Crystal  Symmetry  Method  Modulus of rigidity (G) [GPa]  Tensile modulus [GPa]  experimental value
rhombohedral ScSiTe3  No. 148  r2SCAN  13  31  -
monoclinic magnesium manganese vanadium oxide (Mg17Mn3V5O25)  No. 8  r²SCAN+U  118  287  -
orthorhombic ClO2F  No. 19  r2SCAN  3  9  -
monoclinic scandium chromium molybdenum nitride (Sc2CrMoN4)  No. 5  r2SCAN  165  401  -
trigonal yttrium iron palladium arsenide (YFePdAs2)  No. 156  r2SCAN  38  100  -
triclinic magnesium tin vanadium oxide (MgSn2VO6)  No. 2  r²SCAN+U  34  84  -
orthorhombic Mg3MnRu3Sb3O20  No. 35  r2SCAN  102  261  -
cubic HfZn intermetallic  No. 221  r2SCAN  55  143  -
γ-CsPbI3  Pnma  r²SCAN+rVV10  7  17  -
tetragonal VRh2Pt intermetallic  No. 123  r2SCAN  153  385  -
Al5C3N  P63mc  r2SCAN  124  300  -
CoGe  P21/c  r2SCAN  81  201  -
Be3SiO4  C222  r2SCAN  112  274  -
MnVO3-I  -  r²SCAN+U  66  175  -
UB2  P6/mmm  r2SCAN  213.7  476  shear modulus 145.5 GPa (polycrystal, resonant ultrasound), Young's modulus 316.3 GPa (polycrystal, resonant ultrasound)
monoclinic sodium copper oxide (Na4CuO3)  No. 8  r²SCAN+U  30  77  -
rhombohedral chromium titanium nitride (CrTiN2)  No. 166  PBEsol  190  469  -
BaSrGe4  P-3m1  r2SCAN  32  80  -
trigonal AlSiSe3  No. 162  r²SCAN+rVV10  21  54  -
trigonal Tl6Ba6Hf4IrTa7O36  No. 164  r2SCAN  104  263  -
monoclinic Co6Al19 intermetallic  No. 12  r2SCAN  71  181  -
CaRu2As2  I4/mmm  r2SCAN  59  148  -
hexagonal MoSi2As4  No. 194  r²SCAN+rVV10  31  77  -
Mn2TiO6  P21  r2SCAN  120  299  -
pyrite-type OsSe2  -  r²SCAN+rVV10  121  295  -
monoclinic beryllium chromium molybdenum nitride (Be3CrMo2N6)  No. 8  r2SCAN  186  460  -
Li2NiMn2AlO8  P21  r²SCAN+U  82  209  -
tetragonal V4SiO10  No. 84  r²SCAN+U  139  357  -
hexagonal CaIn2 intermetallic  No. 194  r2SCAN  34  82  -
NaMgTiTaO6  P21  PBEsol  93  235  -
cubic calcium fluoride (CaF2)  No. 225  r2SCAN  44  114  shear modulus 44.4 GPa (fluorite), Young's modulus 98.6 GPa
tetragonal molybdenum rhenium silicide (Mo7ReSi16)  No. 123  PBEsol  185.2  435  -